DFT results

| crystal | space group | system | functional | remark | theoretical band gap [eV] | expt. |
|---|---|---|---|---|---|---|
| Ca2LaTaO6 | P2_1/c | - | HSE | - | 5.42 | - |
| LaLiCdAs2 | P3m1 | +0.75% biaxial strain in the (0001) plane | LDA | doubtful: the result may owe much to the strain of another method's geometry | 0.79 | - |
| full-Heusler ScPd2Pb | - | - | MS2 | - | 0.00 | - |
| In3Ga2BAs6 | P3m1 | - | HSE | - | 0.00 | - |
| BiIn5S2Te7 | Cm | using the BiSb5S2Te7 cell parameters | rVV10 | doubtful: the gap is so narrow that the bands may be crossed or inverted | 0.08 | - |
| germanium(II) selenide | Pmma | using the GeS cell parameters | mBEEF | - | 0.00 | unstrained GeSe (Pnma): band gap = 1.13 eV (single crystal, room-temperature absorption) |
| RhCo3Ni2Cu6 | I4/mmm | - | LDA | - | 0.00 | - |
| Ba2SrHf3O9 | P4/mmm | at a pressure of 1.5 GPa | HSE06@PBE | - | 5.42 | - |